* intermetallic Zr$_4$AgCu(100) slab in C2/m, 17.1 Å slab: PBEsol work function 3.86 eV
* TaMo, (100) film, about 10 Å thick, with W for the outermost Ta: PBE work function 3.93 eV
* ordered NiGe$_{0.5}$Si$_{0.5}$(010) slab in P2$_1$/m, 10.1 Å slab: PBEsol work function 4.77 eV
* intermetallic Hf$_2$CuAl$_3$(010) slab in Cm, 6.4 Å slab: PBE work function 4.46 eV
* Nb$_2$C (niobium carbide) in P-3m1, (11-20) surface, 6.3 Å slab: PBE work function 3.34 eV
* GeBiSbTe4 in Pm, 2D sheet, number of layers: 2: rev-vdW-DF2 (remark: doubtful) work function 4.45 eV
* intermetallic NbMo$_2$(0001) slab in P-3m1, 5.6 Å slab: PBE work function 3.81 eV
* ordered Hf$_{0.5}$Ti$_{0.5}$Si$_2$(010) slab in Amm2, 5.4 Å slab: RPBE work function 4.14 eV
* TiS (titanium sulfide) in P-6m2, (11-20) surface, 4.9 Å slab: LDA work function 4.07 eV
* Ti$_2$CN(110) slab in P4/mmm, 6.4 Å slab: PBEsol work function 3.56 eV
* Hf3VSe8, As substituting for Se (next to 3 Hf) in a sheet, 4.17% As: optB88-vdW work function 5.70 eV
* ordered Sn$_{0.5}$Ge$_{0.5}$Bi$_2$Se$_4$ in Cm, two-dimensional structure, 1-layer slab: revTPSS (remark: doubtful) work function 5.61 eV
* MoW$_2$SiGe$_5$(001) slab in C2, 6.7 Å slab: PBE0 work function 4.31 eV
* VOBr, two-dimensional structure: PBE work function 5.01 eV
* Si$_5$C(100) slab in Imm2, 5.3 Å slab: PBEsol work function 5.13 eV
* intermetallic Fe$_3$Co(100) slab in Pmma, 7.9 Å slab: PBEsol work function 4.97 eV
* CoRuGeSi in P4mm, (110) surface, 4.4 Å film: PBEsol work function 4.92 eV
* intermetallic NaIn(110) slab in Pm-3m, 13.4 Å slab: LDA work function 2.57 eV
* AuIn2 in Fm-3m, (110) surface, 9.2 Å film: PBEsol work function 4.32 eV
* L12 TiPt3 in Pm-3m, (111) surface, 13.5 Å film: r²SCAN work function 5.28 eV; vs experimental value: work function 5.02 eV (single crystal, (111) face, ultraviolet photoelectron spectroscopy)
* ZrLiSiAs in P4/nmm, (100) surface, 7.3 Å film: PBEsol work function 3.98 eV
* CuSe (copper selenide) in P4/nmm, two-dimensional structure, 3L: PBE+D3 work function 5.32 eV
* intermetallic PbBi, (001) surface slab, thickness ≈ 13 Å, Sn substituted for the outermost Pb: PBEsol work function 4.42 eV
* NiBiP (nickel bismuth phosphide) in Pca2$_1$, (100) surface, 12.0 Å slab: PBEsol work function 4.21 eV
* ZnAuGe$_2$ (zinc gold germanide) in Pmn2$_1$, (100) surface, 8.0 Å slab: PBE work function 4.56 eV
* Cu3Au-type Ir$_3$Sc(111) slab, 6.7 Å slab: PBEsol work function 4.68 eV
* AgBiS$_2$ (silver bismuth sulfide) in R-3m, (11-20) surface, 6.0 Å slab: PBE work function 4.42 eV
* Ge2Al2S5 in P-3m1, sheet, 2 layers: LDA (remark: doubtful) work function 5.56 eV
* WMoSi4 in C2/m, (100) surface, 8.1 Å film: r²SCAN work function 4.57 eV
* TiSi (titanium silicide) in Cmmm, (010) surface, 8.4 Å slab: PBE work function 3.60 eV
* MnP-type PdGe in Pnma, (010) surface, 5.3 Å film: r²SCAN+rVV10 work function 4.57 eV
* SnPbSe$_2$Te in R3m, two-dimensional structure, 1-layer slab: rVV10 (remark: doubtful) work function 5.92 eV